Task: estimate the GGA-PBEsol result for AlGaP2 (P-4m2).
Answer: average volume per atom 20 A^3/atom

Q: What does PET-OMat-S (machine-learned potential) give for Li₂CuSb (lithium copper antimonide) (F-43m)?
A: The average volume per atom is 16 A^3/atom.

Q: What does PET-OMat-S (machine-learned potential) give for C15 ZrMo2 (Fd-3m) (-2.4% biaxial strain in the (001) plane)?
A: The average volume per atom is 18 A^3/atom.
Experimentally, unstrained ZrMo2 (Fd-3m) has a volume of 18.36 Å³/atom (diffraction).

Q: What does LDA give for GaInBN₃ (Imm2)?
A: The average volume per atom is 10 A^3/atom.